Calculated properties

When ZrBr₄ (P2/c, #13) is calculated with MACE-MPA-0+D3(BJ) (machine-learned potential), the volume is 32.0 Å3/atom. When Si₅C₃Sn₂ (Imm2, #44) is calculated with HSE06, the D(E) averaged from about 0.4 eV below to about 0.4 eV above EF is 0.196 states/eV per atom. When SrAl₂Te₄ (I422, #97) (-0.75% biaxial strain in the (001) plane) is calculated with r2SCAN, the lowest ω_opt(Γ) (< 0 if imaginary) is 40.86 1/cm, the relative permittivity εr (electronic contribution, averaged over directions) is 6.497 and the orientationally averaged refractive index in the long-wavelength limit is 2.549. When ordered Mg₀.₅Zn₀.₅O (R3m, #160) is calculated with GW (G₀W₀@PBE), the calculated lowest direct band-gap energy E_dir is 3.413 eV. When Mg0.5Zn0.5O (alloy, P63mc) is measured, the band gap is 4.5 eV (film).